First-principles data

Within PET-MAD-S 1.6+D3(BJ) (machine-learned potential), C16H10O4S10 in P-1, No. 2 (remark: without LO-TO splitting) is found to have a highest phonon wavenumber at q = 0 (without LO–TO splitting) of 3176 cm⁻¹. ordered In0.5Ga0.5Te in I222, No. 23 was studied in LDA (remark: doubtful: it includes the strain energy of another functional's geometry), where its E_f equals -0.2 eV per atom. Cu4Rh2NiAl7 in C2/m, No. 12 was studied in r2SCAN, where its D_calc equals 6.528 g cm⁻³, its average distance from each atom to its closest neighbor equals 2.521 Å, its a-axis lattice constant equals 12.84 Å, its unit-cell parameter b equals 4.111 Å, its lattice parameter c equals 8.762 Å and its angle β between the conventional lattice vectors a and c equals 128.9 °. CsRb2ReO4 in I-42m, No. 121 was studied in SevenNet-0 (machine-learned potential), where its energy relative to the I-4 ordering equals -15.86 meV per atom. C10H14MgN4O8 in P-1, No. 2 (+1.5% biaxial strain in the (001) plane) was studied in r2SCAN+D3(BJ), where its average volume per atom equals 9 Å³ per atom. As measured, unstrained C10H14MgN4O8 (P-1) has a volume of 9.69 Å³/atom (293 K, diffraction). SbGaNAs in Pmm2, No. 25 was studied in MACE-MPA-0 (machine-learned potential) (remark: doubtful: it relaxed to a cell whose proportions differ from the given one's by over 8%), where its min. optical phonon freq. at Γ (imag. as negative) equals -31.28 cm⁻¹. Within GFN1-xTB (tight binding), Magnéli phase Ti9O17 (-1% biaxial strain in the (010) plane) is found to have a calculated energy band gap of 0.0 eV. La2Ir4GeSi3 in P-4m2, No. 115 (-3.6% biaxial strain in the (001) plane) was studied in AM05, where its calculated energy band gap equals 0.0 eV. Cd6HgTe7 in R3m was studied in MACE-MPA-0 (machine-learned potential), where its E_f equals -0.4 eV per atom. Within r2SCAN, Fe2Pt3Ni3 in Cm, No. 8 is found to have an average DOS within approximately ±0.2 eV of the Fermi level of 0.870 states/eV per atom, a degree of spin polarisation around EF of -64.13 % and a largest local magnetic moment (spin contribution) of 3.134 μ_B. SrPtO3 in P6_322, No. 182 was studied in PBEsol, where its calculated Eg (direct) equals 2.182 eV. Within SevenNet-0 (machine-learned potential), Cu3TeF8 in C222, No. 21 (remark: doubtful: it relaxed to a cell whose proportions differ from the given one's by over 8%; without LO-TO splitting) is found to have a highest phonon wavenumber at q = 0 (without LO–TO splitting) of 420 cm⁻¹. Within LAK, MgGa in C2/m, No. 12 (+1.6% uniaxial strain along [001]) is found to have a calculated energy band gap of 0.0 eV. Within DD-PBE0, chalcopyrite CuAlS2 in I-42d (+2% biaxial strain in the (110) plane) is found to have a calculated Eg (direct) of 2.879 eV and a median optical transition energy of 7.568 eV. Experiment gives unstrained CuAlS2 (chalcopyrite, I-42d) a band gap of 3.5 eV (298 K). Ca2WO4 in I4/mmm, No. 139 was studied in r2SCAN, where its average volume per atom equals 13 Å³ per atom. MgNiC2O6 in R-3, No. 148 was studied in MACE-MPA-0 (machine-learned potential) (remark: without LO-TO splitting), where its highest phonon wavenumber at q = 0 (without LO–TO splitting) equals 1394 cm⁻¹. Within r2SCAN, D019 Fe3Ga (-2% biaxial strain in the (0001) plane) is found to have a degree of spin polarisation around EF of -38.84 % and a largest local magnetic moment (spin contribution) of 2.486 μ_B. In the lab, unstrained Fe3Ga (Fm-3m) shows an ordered moment of 1.5 μB (for Fe, 298 K, site A). Within HSE12, tetragonal potassium manganese fluoride in I4/mcm, No. 140 (remark: not the ground state) is found to have a magnetic moment of 1.0 μB per atom. V3S2Se4 in P3m1, No. 156 was studied in r2SCAN, where its magnetic moment equals 0.3 μB per atom. MgZnGa2Al2O8 in Imm2, No. 44 was studied in PBEsol+U, where its electron effective mass equals 0.31 m₀. Within SevenNet-l3i5 (machine-learned potential), Mg3Al2O6 in R3m, No. 160 (remark: without LO-TO splitting) is found to have a highest phonon wavenumber at q = 0 (without LO–TO splitting) of 703 cm⁻¹. Within LDA, CrIr7 in Fm-3m, No. 225 (+3% biaxial strain in the (111) plane) is found to have a mean in-plane stress σ∥ (positive = tensile) of 21.33 GPa. Within LDA, CoNi5 in C2/m is found to have a magnetic moment of 0.8 μB per atom. Sr2Mn2OSe2F2 in I4/mmm (spins ferromagnetic) was studied in PBEsol+U, where its magnetic moment equals 1.1 μB per atom. Within PBEsol, gold(I) oxide in Imma, No. 74 (remark: doubtful: it relaxed to a cell whose proportions differ from the given one's by over 8%) is found to have an average volume per atom of 16 Å³ per atom. SrPbGeSe4 in Ama2, No. 40 (+2.4% shear strain between [100] and [010]) was studied in PBEsol, where its median optical transition energy equals 3.777 eV, its strain energy equals 0.558 meV per atom and its shear stress τ equals 0.291 GPa. ScTa2Ga4 in I4/mmm, No. 139 (on the lattice of ScV2Ga4) was studied in r2SCAN, where its average DOS within approximately ±0.2 eV of the Fermi level equals 0.367 states/eV per atom, its polycrystalline shear modulus in the Voigt-Reuss-Hill approximation equals 113.0 GPa, its Young's modulus (Voigt–Reuss–Hill average) equals 288.2 GPa, its single-crystal elastic constant C11 equals 315.8 GPa, its single-crystal elastic constant C12 equals 179.8 GPa and its single-crystal elastic constant C13 equals 136.8 GPa. Ba3Cu6SiGe2 in C2/m, No. 12 (+2.25% biaxial strain in the (001) plane) was studied in HSE06, where its average volume per atom equals 23 Å³ per atom. Y3InS6 in Cmc2_1, No. 36 was studied in PBEsol, where its E_f equals -1.8 eV per atom. MgY2Ni9 in R3m, No. 160 (+1.5% biaxial strain in the (10-10) plane, other dimensions held) was studied in PBEsol, where its average distance from each atom to its closest neighbor equals 2.518 Å, its minimum first-shell distance around Ni equals 2.407 Å and its largest Ni–ligand distance in the first coordination shell equals 2.489 Å. ferrocene (C10H10Fe) in P2_1/c, No. 14 (at 3 GPa) was studied in HSE06+D3, where its calculated energy band gap equals 4.9 eV. Within PBEsol, Pd9CuSn2 in P4/mmm (remark: doubtful: two programs disagree under PBEsol) is found to have an index of refraction at 193 nm of 1.330.